First-principles data

Formula, Space group, Functional, Calculated minimum vertical band gap [eV], experiment
lithium gallium diselenide, P-4m2, PBE0, 3.035, "LiGaSe2 (Pna21): band gap = 3.66 eV (at 80 K, from the optical absorption edge, on a single crystal)"